Task: estimate the MACE-MPA-0 (machine-learned potential) result for tetragonal scheelite bismuth vanadium tetraoxide.
Answer: cell volume per atom 13.1 A^3/atom
In the lab, BiVO4 (Pbcn) shows a volume of 13.46 Å³/atom (diffraction).

Task: estimate the PBEsol result for a (110)-oriented surface of anatase titanium(IV) oxide [I4₁/amd] (slab thickness = 4.0 Å).
Answer: avg. NN distance r_NN 1.823 angstrom, distance between the top and bottom atomic planes of the slab 2.798 angstrom and shortest interatomic distance 1.784 angstrom

Task: estimate the SevenNet-0+D3(BJ) (machine-learned potential) result for monoclinic Sc₂TiSiO₇ [Cm].
Answer: isotropic shear modulus μ (Hill approximation) 53.54 GPa, Hill-averaged Young's modulus 141.4 GPa, ν_H 0.320, longitudinal acoustic velocity (polycrystalline average) 7.722 km s⁻¹, polycrystalline shear wave velocity 3.970 km s⁻¹ and Debye temperature derived from elastic moduli 572.7 K

Task: estimate the PBEsol result for orthorhombic Hf₂Ti₄SiGeO₁₆ [I222].
Answer: mixing enthalpy with respect to C222 HfTi₂GeO₈ and C222 HfTi₂SiO₈ -0.290 meV atom⁻¹

Q: What does LDA give for a neutral Zr-on-Ti antisite in Sr3ZrTi2O9 [P-3m1] (30-atom cell)?
A: The average outward displacement of the defect's nearest neighbors is 0.087 angstrom and the largest atomic shift in the host crystal is 0.112 angstrom.

Q: What does GFN1-xTB (tight binding) give for orthorhombic ordered InP₀.₄As₀.₆ [Imm2]?
A: The polycrystalline shear wave velocity is 1.866 km s⁻¹ and the Debye temperature derived from elastic moduli is 207.5 K.

Q: What does PET-OMat-S (machine-learned potential) give for cubic W₅Au₃ [Im-3m]?
A: The highest zone-center phonon frequency of the computed cell is 179.9 cm^-1.

Task: estimate the PBE result for a (110)-oriented surface of tetragonal tungsten silicide [I4/mmm] (slab thickness = 11.4 Å).
Answer: density of states within about 0.2 eV of the Fermi energy 0.501 states/eV per atom

Q: What does PET-OMAD-S (machine-learned potential) give for In8AsP3Sb4 [P3m1]?
A: The elastic modulus C44 is 18.17 GPa, the highest zone-center phonon frequency of the computed cell is 296.0 cm^-1 and the mixing enthalpy with respect to P3m1 In₂PSb and P3m1 In₂AsSb is -0.259 meV atom⁻¹.

Q: What does PBE give for the (001) surface of Sr2CuO3 [Immm] (19.1 Å film)?
A: The vacuum work function is 2.25 eV.

Q: What does HSE03 give for rhombohedral ordered Ga₀.₂Al₀.₈P [R3m]?
A: The calculated VBM–CBM gap is 2.04 eV.

Task: estimate the r2SCAN result for monoclinic TaWMoAsP₂ [Cm].
Answer: density of states within about 0.4 eV of the Fermi energy 0.394 states/eV per atom

Task: estimate the PET-OMat-S (machine-learned potential) result for trigonal TiMoC [P3m1].
Answer: elastic modulus C44 65.49 GPa

Q: What does MACE-MPA-0 (machine-learned potential) give for a (100)-oriented surface of monoclinic Fe₄Ni [C2/m] (slab thickness = 5.8 Å)?
A: The γ_surf is 2.67 J/m^2.

Q: What does PBE give for the (010) surface of Bi2Sb2Se3Te3 [Cm] (6.3 Å film)?
A: The ionization potential (IP) is 4.86 eV.

Q: What does MS2 give for the (010) surface of GeSiO4 [Cmmm] (12.3 Å film)?
A: The calculated minimum direct band gap is 2.825 eV.

Q: What does r2SCAN give for a (001)-oriented surface of orthorhombic caesium triiodide [Pnma] (slab thickness = 15.1 Å)?
A: The E_vac − E_CBM is 4.04 eV.

Q: What does PBE give for a (11-20)-oriented surface of rhombohedral Li₂TaNbO₆ [R-3] (slab thickness = 5.2 Å) (remark: doubtful: the cells may differ in a second way, such as a distortion that only some of them made, so their differences needn't come from the stated change)?
A: The avg. NN distance r_NN is 1.883 angstrom, the distance between the top and bottom atomic planes of the slab is 4.788 angstrom and the shortest interatomic distance is 1.781 angstrom.

Q: What does PBE give for the neutral point defect V_Ti in AlB2-type titanium diboride [P6/mmm] (24-atom simulation cell)?
A: The density of states within about 0.4 eV of the Fermi energy is 0.194 states/eV per atom.

Task: estimate the PBEsol result for a (11-20)-oriented surface of rhombohedral LaYSb₂ [R-3m] (slab thickness = 6.8 Å) (remark: doubtful: it includes the strain energy of another functional's geometry).
Answer: γ_surf 1.20 J/m^2

Q: What does HSE06 give for a sheet of rhombohedral diantimony tritelluride [R-3m] (3 layers thick)?
A: The calculated minimum direct band gap is 0.481 eV.

Q: What does PBEsol give for In2B3N5 [Imm2]?
A: The electron effective mass m* is 0.38 m_e.

Q: What does PBEsol give for the point defect Ag_Cu in hexagonal CuAl₂SiN₄ [P-6m2] (1 of 4 replaced)?
A: The cell parameter a is 3.193 angstrom, the unit-cell parameter c is 9.151 angstrom, the average distance from the dopant site to its 3 nearest neighbors is 2.004 angstrom and the relative change in mean atomic volume is 2.156 %.

Task: estimate the PBE result for a (010)-oriented surface of orthorhombic GaAl₂PAs₂ [Imm2] (slab thickness = 18.0 Å).
Answer: γ_surf 0.74 J/m^2

Task: estimate the PBEsol result for monoclinic Ta₂NbMoC₃ [Pm].
Answer: formation energy -0.48 eV/atom

Task: estimate the SevenNet-l3i5 (machine-learned potential) result for the neutral point defect V_Si in rutile-type silicon(IV) oxide (24-atom supercell, Si-rich conditions).
Answer: formation enthalpy 14.22 eV

Task: estimate the r2SCAN result for rhombohedral V₆Bi₃Sb [R3m].
Answer: cell volume per atom 18.7 A^3/atom

Task: estimate the optB88-vdW result for the neutral point defect V_W in hexagonal TaWSe₄ [P-6m2] (relative to the pure elements, supercell of 24 atoms) (remark: doubtful: it includes the strain energy of another functional's geometry).
Answer: formation enthalpy 4.01 eV

Task: estimate the revPBE+D3(BJ) result for rhombohedral ordered In₀.₈Ga₀.₂Sb [R3m] (remark: doubtful).
Answer: density of states within about 0.4 eV of the Fermi energy 0.043 states/eV per atom

Q: What does HSE06@PBE give for a sheet of monoclinic SnGeSeTe [Pm] (2 layers thick)?
A: The calculated minimum direct band gap is 0.807 eV.

Q: What does PBEsol give for a (110) film of mercury(II) selenide (approximately 9 Å thick, with Te on the outermost Se sites)?
A: The ionization potential (IP) is 4.79 eV.

Task: estimate the r2SCAN result for HfTi3N4 [Cmmm].
Answer: cell parameter a 6.097 angstrom, lattice parameter b 8.640 angstrom and unit-cell parameter c 3.062 angstrom